{"compound": "ZrCuSiAs-type LaZnAsO", "measured": "band gap 1.5 eV (tetragonal ZrCuSiAs-type, quoted from earlier work)", "method": "HSE", "calculated maximum bandgap in the neighbourhood of the Fermi energy [eV]": 1.353, "calculated HOMO-LUMO energy gap ΔEHL [eV]": 1.353}